Computed values

PET-OMAD-S (machine-learned potential) run on pentaniobium trisilicide [No. 140], +3% uniaxial strain along [100] finished: average volume per atom = 16.1 Å³ per atom; vs lab value: unstrained Nb5Si3 (I4/mcm): volume 16.03 Å³/atom (diffraction)
AM05 run on Pd12AuSn3 [P4/mmm] finished: DOS within ~0.4 eV of E_F = 0.750 states/eV per atom
hybrid DFT (HSE06) run on CoAu4Cu3 [Pmmm] (remark: doubtful: the cell isn't fully relaxed) finished: average volume per atom = 15.0 Å³ per atom
PET-OMat-S (machine-learned potential) run on Ni4PtFeMn4 [No. 99], -0.8% biaxial strain in the (001) plane (remark: doubtful: it relaxed to a cell whose proportions differ from the given one's by over 8%) finished: average volume per atom = 12.7 Å³ per atom
MACE-MPA-0+D3(BJ) (machine-learned potential) run on montroydite (mercury(II) oxide), -2.4% uniaxial strain along [010] finished: E_strained − E_unstrained = 1.704 meV per atom, stress along the uniaxial loading direction (positive for tension) = -1.373 GPa
mBJ run on Sn2CaBaO6 [No. 38] finished: hole effective mass m_h* harmonically averaged over directions = 1.681 mₑ
DFT-LDA run on CaSrBa2P2O [No. 67] (remark: doubtful: it includes the strain energy of another functional's geometry) finished: ΔE vs. Immm order = -8.205 meV per atom
hybrid DFT (HSE06) run on Sn2AgNi3Sb [No. 8] finished: lowest Γ-point phonon frequency excluding acoustic modes (imaginary reported as negative) = 74.98 cm^-1
revTPSS run on NaCl-type tin monosulfide finished: E_f = -0.47 eV/atom; vs lab value: SnS (Pnma): formation enthalpy -100 kJ/mol (298 K)
DFT (PBEsol) run on Rb2FeSe2O6 [R-3m] finished: density = 4.608 g/cc, mean nearest-neighbour distance = 1.975 angstrom, a-axis lattice constant = 5.592 angstrom, unit-cell edge length c = 19.19 angstrom, mean distance between the rubidium site and the 3 closest atoms = 2.907 angstrom
MS-PBEl run on pyrite-type iridium oxide finished: DOS within ~0.4 eV of E_F = 0.621 states/eV per atom
DFT (PBEsol) run on Ni3CoMn2 [No. 65] finished: E_f = 0.00 eV/atom
optB88-vdW run on Mn2Ge [P63/mmc], spins alternating (11-20) planes finished: total magnetic moment per atom = 0.00 μB/atom
DFT (PBEsol) run on cadmium carbonate [No. 167], on the lattice of ZnCO3 finished: average electron effective mass = 0.69 mₑ
r2SCAN+rVV10 run on stannite-type InMn2CuSe4, -0.5% uniaxial strain along [110] finished: total magnetic moment per atom = 0.00 μB/atom
DFT-LDA run on Sn4TeS7 [No. 156], +3% biaxial strain in the (0001) plane finished: computed minimum direct band gap = 0.824 eV
DFT (PBEsol) run on Al2Cu3CoHf2 [No. 156], -1.6% uniaxial strain along [11-20] finished: DOS within ~0.2 eV of E_F = 0.526 states/eV per atom, E_strained − E_unstrained = 2.428 meV per atom, stress along the uniaxial loading direction (positive for tension) = -3.297 GPa
DFT (r2SCAN) run on Mn7CaO12 [No. 204] (remark: not the ground state) finished: E_f = -2.27 eV/atom
hybrid DFT (HSE06) run on anhydrous phase B (Mg14Si5O24), -1% biaxial strain in the (001) plane finished: average volume per atom = 9.6 Å³ per atom; vs lab value: unstrained Mg14Si5O24 (Pbam): volume 9.72 Å³/atom (diffraction)
hybrid DFT (HSE06) run on TiHf2N [No. 65] finished: lowest Γ-point phonon frequency excluding acoustic modes (imaginary reported as negative) = 97.68 cm^-1
OFR2 run on MnFeGe2 [P4/mmm] (remark: doubtful) finished: DOS within ~0.2 eV of E_F = 0.637 states/eV per atom, mean carrier speed at the Fermi energy = 3.150 10⁵ m/s, spin polarisation in the vicinity of the Fermi level = -41.96 %, maximum local spin moment = 1.813 μ_B
DFT (r2SCAN) run on Nb2Ir2GaBi [I-42d] finished: shear modulus (VRH average) = 68.47 GPa, E_VRH = 181.9 GPa, elastic stiffness constant C11 = 257.3 GPa, elastic stiffness constant C12 = 138.4 GPa, elastic stiffness constant C13 = 135.6 GPa
DFT (PBEsol) run on Al3NiNb2 [No. 194] finished: average volume per atom = 14.6 Å³ per atom
AM05 run on AlAuNb [No. 194] finished: DOS within ~0.2 eV of E_F = 0.675 states/eV per atom